{"formula": "tetragonal silver monoiodide", "sg": "P4/nmm, #129", "case": "+3% biaxial (001) strain at constant perpendicular cell length", "xc": "r²SCAN0", "calculated smallest direct gap [eV]": 3.340, "experiment": "unstrained AgI (P63mc): band gap = 2.8 eV"}
{"formula": "zinc-blende GaAs", "sg": "F-43m", "case": "at 3 GPa", "xc": "DFT-PBEsol", "calculated smallest direct gap [eV]": 0.670, "experiment": "GaAs (sphalerite, F-43m) at ambient pressure: band gap = 1.43 eV (at Γ)"}
{"formula": "h-boron nitride", "sg": "P6_3/mmc, #194", "case": "-1.6% uniaxial strain parallel to [11-20]", "xc": "HSE06@PBE", "remark": "doubtful: the cell may not be fully relaxed", "calculated smallest direct gap [eV]": 4.881, "experiment": "BN (hexagonal (h-BN), P63/mmc): smallest direct gap = 6.4 eV (film, 300 K, photocurrent spectroscopy)"}
{"formula": "1T-HfSe2", "sg": "P-3m1", "xc": "MS2", "calculated smallest direct gap [eV]": 1.527, "experiment": "smallest direct gap = 2.02 eV (1T, reflectivity)"}
{"formula": "monoclinic ordered AlP0.25As0.75", "sg": "Cm, #8", "case": "-0.75% isotropic strain within the (001) plane", "xc": "PBE0@PBE", "calculated smallest direct gap [eV]": 3.174}
{"formula": "trigonal ordered WS1.5Se0.5", "sg": "P3m1, #156", "xc": "DFT (LDA)", "calculated smallest direct gap [eV]": 1.557}
{"formula": "orthorhombic BeBr2 (beryllium dibromide)", "sg": "Ibam, #72", "case": "+3% axial strain along [001] at fixed cross-section", "xc": "PBE+D3(BJ)", "calculated smallest direct gap [eV]": 5.412}
{"formula": "rhombohedral AgTaN2", "sg": "R-3m, #166", "xc": "DFT-PBEsol", "calculated smallest direct gap [eV]": 1.393}
{"formula": "10H-zinc monosulfide", "case": "+1.5% isotropic strain within the (0001) plane", "xc": "PW91", "calculated smallest direct gap [eV]": 2.047, "experiment": "unstrained ZnS (β, F-43m): band gap = 3.6 eV (0 K)"}
{"formula": "monoclinic Na2Bi2S3Te", "sg": "Cm, #8", "case": "+1.6% uniaxial strain parallel to [100]", "xc": "PBEsol+D3", "calculated smallest direct gap [eV]": 1.283}
{"formula": "Si2AsP", "case": "sheet", "xc": "DFT-PBEsol", "calculated smallest direct gap [eV]": 1.761}
{"formula": "trigonal HfSiC2", "sg": "P3m1, #156", "case": "-1% isotropic strain within the (11-20) plane", "xc": "DFT-HSE06", "calculated smallest direct gap [eV]": 1.635}
{"formula": "rhombohedral Sc2AlGaO6", "sg": "R3, #146", "case": "+2.4% biaxial (0001) strain at constant perpendicular cell length", "xc": "DFT-PBE", "calculated smallest direct gap [eV]": 3.855}
{"formula": "thortveitite-type indium digermanate", "sg": "C2/m, #12", "case": "at a pressure of 1.5 GPa", "xc": "HSE06@PBE", "calculated smallest direct gap [eV]": 3.865, "experiment": "In2Ge2O7 (C2/m) at ambient pressure: band gap = 4.43 eV"}
{"formula": "ZrO2", "sg": "P42/nmc", "xc": "GW (G₀W₀@PBE)", "calculated smallest direct gap [eV]": 5.686, "experiment": "ZrO2 (tetragonal, P42/nmc): smallest direct gap = 5.87 eV (film, nanostructure, 5 nm layers in Al2O3 nanolaminate, Al2O3 absorption subtracted, optical transmission and reflection)"}
{"formula": "cubic SrMgHfTiO6", "sg": "F-43m, #216", "case": "at a pressure of 4 GPa", "xc": "DFT-PBE", "calculated smallest direct gap [eV]": 1.542}
{"formula": "RuSi", "sg": "P213", "case": "on the lattice of FeSi", "xc": "DFT-HSE06", "remark": "doubtful: the step to a band edge, which was taken from another method's bands, may not hold here", "calculated smallest direct gap [eV]": 0.606}
{"formula": "monoclinic SSi3O8", "sg": "C2, #5", "xc": "HSE06@PBE", "calculated smallest direct gap [eV]": 6.324}
{"formula": "BiSbTe3", "case": "sheet, +1.5% biaxial strain in its plane", "xc": "HSE06@PBE", "calculated smallest direct gap [eV]": 1.347}
{"formula": "WMoSSe3", "sg": "Cm", "xc": "HSE06@PBE", "calculated smallest direct gap [eV]": 1.786}
{"formula": "hexagonal Ba4Nb2O9", "sg": "P6_3/m, #176", "case": "+2.4% biaxial (0001) strain at constant perpendicular cell length", "xc": "PBE0", "calculated smallest direct gap [eV]": 5.888}
{"formula": "monoclinic PbSiBr6", "sg": "C2, #5", "case": "with the lattice vectors of PbSiCl6", "xc": "B3PW91", "calculated smallest direct gap [eV]": 3.286}
{"formula": "InGaAl2N4", "sg": "Pm", "case": "+1.5% uniaxial strain along [100]", "xc": "GW (G₀W₀@PBEsol)", "calculated smallest direct gap [eV]": 2.728}
{"formula": "orthorhombic GaB2N3", "sg": "Imm2, #44", "case": "-0.8% isotropic strain within the (001) plane", "xc": "HSE06@PBE", "calculated smallest direct gap [eV]": 4.601}
{"formula": "orthorhombic Mg6SeTe5", "sg": "Cmmm, #65", "xc": "DFT-r2SCAN", "calculated smallest direct gap [eV]": 1.137}
{"formula": "MoS2", "case": "sheet, +2.4% biaxial strain in its plane", "xc": "DFT-PBE", "calculated smallest direct gap [eV]": 1.438}
{"formula": "AlB3P4", "sg": "Amm2", "xc": "HSE06@PBE", "calculated smallest direct gap [eV]": 1.296}
{"formula": "cubic LiLu4AlSe8", "sg": "F-43m, #216", "case": "+2.4% biaxial (110) strain at constant perpendicular cell length", "xc": "HSE06@PBE", "calculated smallest direct gap [eV]": 1.413}
{"formula": "SnSSe", "case": "sheet", "xc": "DFT-PBE", "calculated smallest direct gap [eV]": 0.570}
{"formula": "orthorhombic InBr (indium monobromide)", "sg": "Cmcm, #63", "xc": "HSE06@PBE", "calculated smallest direct gap [eV]": 1.910, "experiment": "smallest direct gap = 2.33 eV (2 K, polarised reflection)"}
{"formula": "LiCuBr2", "sg": "P-4m2", "case": "+1.5% biaxial strain in the (001) plane, other dimensions held", "xc": "r²SCAN+D3(BJ)", "calculated smallest direct gap [eV]": 2.158}
{"formula": "orthorhombic Ga3P2As", "sg": "Imm2, #44", "xc": "PBE+D3(BJ)", "calculated smallest direct gap [eV]": 1.224}